[r2SCAN] monoclinic In4PN2Sb [Pm, monoclinic]: computed band gap Eg = 0.00 eV
[HSE06] rhombohedral palladium selenide (Pd3Se2) [R32, rhombohedral], P = 2.5 GPa: density of states within about 0.2 eV of the Fermi energy = 0.284 states/eV per atom
[DD-r2SCANH] pyrite-type GeN2, P = 5 GPa: computed band gap Eg = 4.33 eV
[PET-OMAD-S (machine-learned potential)] monoclinic Ga2B2NAs3 [Cm, monoclinic]: E_f = 0.10 eV per atom
[r2SCAN] rhombohedral Li3MoO3F3 [R3, rhombohedral]: static dielectric constant = 9.7
[r2SCAN] orthorhombic Ru-Ga compound RuGa2 [Fddd, orthorhombic]: cell volume per atom = 14.0 Å³/atom
[PBEsol] In3GaAs3Sb [Pm], +0.75% uniaxial strain along [001]: cell volume per atom = 28.4 Å³/atom
[r2SCAN] tetragonal ordered Cd0.25Hg0.75Te [I-42m, tetragonal], P = 1 GPa (remark: without LO-TO splitting): highest-frequency Γ mode without LO–TO splitting = 153 cm^-1
[HSE06] Pd3PtAg2S6 [P-3m1], at 16 GPa: computed smallest direct gap = 0.788 eV
[WC] hexagonal LiO, -0.5% uniaxial deformation along [11-20]: cell volume per atom = 8.1 Å³/atom [expt.: unstrained LiO (P63/mmc): volume = 8.47 Å³/atom (diffraction)]
[HSE06] rhombohedral Pb2Ge2S3Se [R-3m, rhombohedral], same cell size and shape as Pb2Sn2S3Se: computed band gap Eg = 0.84 eV
[PET-OMat-S (machine-learned potential)] In2AlAs2Sb [Imm2] (remark: without LO-TO splitting): highest-frequency Γ mode without LO–TO splitting = 316 cm^-1